Compound & Space group & Method & Sizes of the largest moments within atomic spheres (Cu) [μB] & Sizes of the largest moments within atomic spheres (O) [μB] & lab value \\
\hline
copper(II) orthophosphate & P-3m1, No. 164 & HSE06 & 0.75 & 0.11 & Cu3(PO4)2 (P-1): ordered moment 0.68 μB (for Cu) \\